Computed values

When orthorhombic ordered Ca4Mg2.5Zn0.5 (Cmmm, no. 65) (2 GPa) is calculated with r2SCAN, the lattice constant a is 5.251 Å, the lattice constant b is 30.52 Å, the lattice constant c is 5.251 Å, the density is 2.003 g/cm³, the mean distance to the nearest neighbour is 3.218 Å and the shortest distance from Zn to its first shell of neighbours is 3.221 Å.
We ran r2SCAN+D3(BJ) on orthorhombic ordered W0.75Mo0.25S2 (Imm2, no. 44) and found that its lattice constant a is 3.169 Å, its lattice constant b is 24.75 Å, its lattice constant c is 5.490 Å, its density is 6.972 g/cm³, its mean distance to the nearest neighbour is 2.402 Å and its shortest distance from W to its first shell of neighbours is 2.397 Å.
When tetragonal VAg8 (I4/mmm, no. 139) (↑↓↑↓ spin stacking of (001) planes) is calculated with PBEsol, the lattice constant a is 8.558 Å, the lattice constant c is 4.070 Å, the density is 10.18 g/cm³ and the mean distance to the nearest neighbour is 2.836 Å.
In experiments on C2H5N3O3 (Cc), a = 9.397, b = 3.673, c = 12.751 Å (single crystal, 77 K, single-crystal X-ray diffraction, on the paper's own axes). When C2H5N3O3 (Cc) (at 1 GPa) is calculated with r2SCAN+D3(BJ), the lattice constant a is 9.346 Å, the lattice constant b is 3.451 Å, the lattice constant c is 12.54 Å, the density is 1.967 g/cm³, the mean distance to the nearest neighbour is 1.087 Å and the shortest distance from O to its first shell of neighbours is 1.021 Å.
When orthorhombic HfV2Ta6C6 (Immm, no. 71) ((010) in-plane biaxial strain of -3.6%) is calculated with r2SCAN, the lattice constant a is 4.273 Å, the lattice constant b is 9.437 Å, the lattice constant c is 8.970 Å, the density is 13.21 g/cm³, the mean distance to the nearest neighbour is 2.098 Å and the shortest distance from Hf to its first shell of neighbours is 2.189 Å.
When triclinic AuSe2Br6 (P-1, no. 2) (2 GPa) is calculated with r2SCAN+D3(BJ), the lattice constant a is 4.024 Å, the lattice constant b is 7.569 Å, the lattice constant c is 8.648 Å, the density is 5.542 g/cm³, the mean distance to the nearest neighbour is 2.405 Å and the shortest distance from Br to its first shell of neighbours is 2.330 Å.
We ran HSE06 on monoclinic In2AlGa2P4As (Cm, no. 8) (+2.4% [100] uniaxial strain) and found that its lattice constant a is 21.31 Å, its lattice constant b is 4.003 Å, its lattice constant c is 5.641 Å, its density is 4.273 g/cm³, its mean distance to the nearest neighbour is 2.425 Å and its shortest distance from In to its first shell of neighbours is 2.529 Å.
Measurements on NpF3 (P-3c1) find a density of 9.12 g/cm³ (298 K). We ran PBEsol on hexagonal NpF3 (P6_3/m, no. 176) and found that its lattice constant a is 6.135 Å, its lattice constant c is 3.804 Å, its density is 7.877 g/cm³ and its mean distance to the nearest neighbour is 2.385 Å.
We ran PBEsol on monoclinic Cu4Cd2Ge2SeSTe6 (Cm, no. 8) ((001) in-plane biaxial strain of +1.5%) and found that its lattice constant a is 11.75 Å, its lattice constant b is 8.613 Å, its lattice constant c is 8.368 Å, its density is 5.888 g/cm³, its mean distance to the nearest neighbour is 2.465 Å and its shortest distance from Se to its first shell of neighbours is 2.409 Å.
When rhombohedral Pb6CdSTe6 (R3m, no. 160) ((0001) in-plane biaxial strain of -0.5%) is calculated with r2SCAN, the lattice constant a is 4.497 Å, the lattice constant c is 77.77 Å, the density is 7.877 g/cm³, the mean distance to the nearest neighbour is 3.161 Å, the shortest distance from Cd to its first shell of neighbours is 3.075 Å and the longest distance from Cd to its first shell of neighbours is 3.079 Å.
We ran PBEsol on monoclinic FeCo2Ge4 (C2/m, no. 12) ((001) in-plane biaxial strain of +1.6%) and found that its lattice constant a is 12.31 Å, its lattice constant b is 3.049 Å, its lattice constant c is 5.944 Å, its density is 7.607 g/cm³, its mean distance to the nearest neighbour is 2.296 Å and its shortest distance from Ge to its first shell of neighbours is 2.254 Å.
When triclinic SbPbF7 (P-1, no. 2) is calculated with r2SCAN+rVV10, the lattice constant a is 4.682 Å, the lattice constant b is 7.353 Å, the lattice constant c is 7.562 Å, the density is 6.310 g/cm³ and the mean distance to the nearest neighbour is 1.980 Å.
Experimentally, unstrained Gd2O2S (P-3m1) has a density of 7.3 g/cm³ (Tb-activated phosphor). Experimentally, unstrained Gd2O2S (hexagonal, P-3m1) has a = 3.851, c = 6.667 Å. We ran PBEsol on hexagonal Gd2O2S (P-3m1, no. 164) ((11-20) in-plane biaxial strain of +1.5%) and found that its lattice constant a is 3.852 Å, its lattice constant c is 6.695 Å, its density is 7.410 g/cm³, its mean distance to the nearest neighbour is 2.405 Å, its shortest distance from Gd to its first shell of neighbours is 2.283 Å and its longest distance from Gd to its first shell of neighbours is 2.324 Å.
We ran r2SCAN+D3(BJ) on monoclinic C2H6Cl2SO (P2_1, no. 4) (6 GPa) and found that its lattice constant a is 5.181 Å, its lattice constant b is 6.395 Å, its lattice constant c is 7.323 Å, its density is 2.097 g/cm³, its mean distance to the nearest neighbour is 1.333 Å and its shortest distance from H to its first shell of neighbours is 1.079 Å.
When unstrained Co3Si (P63/mmc) is measured, a = 4.98, c = 4.07 Å (powder). When hexagonal Co3Si (P6_3/mmc, no. 194) (-1.5% [1-100] uniaxial strain) is calculated with r2SCAN, the lattice constant a is 4.843 Å, the lattice constant c is 3.920 Å, the density is 8.459 g/cm³, the mean distance to the nearest neighbour is 2.411 Å, the shortest distance from Co to its first shell of neighbours is 2.410 Å and the longest distance from Co to its first shell of neighbours is 2.459 Å.
Experimentally, LiGaSe2 (I-42d) has a = 5.861, c = 10.728 Å (powder X-ray diffraction). Experimentally, LiGaSe2 (Pna21) has a density of 4.24 g/cm³ (single crystal, calculated from X-ray cell). When LiGaSe2 (I-42d) is calculated with PBEsol, the lattice constant a is 5.878 Å, the lattice constant c is 10.81 Å, the density is 4.172 g/cm³ and the mean distance to the nearest neighbour is 2.451 Å.